First-principles data

DFT-PBEsol predicts that Zr$_{3}$N$_{2}$O$_{3}$ in Cmc2$_{1}$, No. 36 (biaxially strained by +1% in the (100) plane) has a calculated direct gap E$_{g}$,dir of 2.887 eV.

PET-OMAD-S (machine-learned potential) gives HfSn$_{3}$Se$_{8}$ in Pm$\bar{3}$m, No. 221 a ΔE$_{f}$ of -0.29 eV atom⁻¹.

When Se (P21/c) is measured, the volume is 30.28 Å³/atom (diffraction). DFT-PBEsol predicts that elemental selenium in Pm$\bar{3}$m, No. 221 has a volume per atom of 21.6 Å3/atom.

DFT-PBE predicts that CuGaW$_{2}$O$_{8}$ in P2, No. 3 (ε_[100] = -1%, uniaxial) (remark: doubtful: the differences between the cells may be largely numerical noise or rounding) has a m$_{e}$* of 1.61 m₀.

Experiment gives Ni (Fm-3m) a shear modulus of 78 GPa (fcc), a Young's modulus of 210 GPa (298 K) and a C11 of 261 GPa. optB86b-vdW gives fcc nickel a density of states within about 0.2 eV of the Fermi energy of 1.693 states/eV per atom, an average electron speed at the Fermi level of 2.767 10⁵ m/s, a DOS spin polarization near E$_{F}$ of -79.52 %, a polycrystalline shear modulus in the Voigt-Reuss-Hill approximation of 98.73 GPa, an aggregate Young's modulus Y (VRH) of 256.3 GPa and a C$_{11}$ of 293.7 GPa.

DFT-PBE predicts that hexagonal close-packed palladium has a density of states within about 0.2 eV of the Fermi energy of 2.425 states/eV per atom.

DFT-PBE gives cubic tungstia (ε_[110] = -1%, uniaxial) (remark: without LO-TO splitting) an ω$_{max}$(Γ) of 585 cm⁻¹.

DFT-PBEsol gives RuCoNi3Al5 in Amm2 (+3% uniaxial strain along [010]) a density of states within about 0.2 eV of the Fermi energy of 0.511 states/eV per atom, a DOS spin polarization near E$_{F}$ of -5.13 % and a maximum local spin moment of 0.456 μ_B.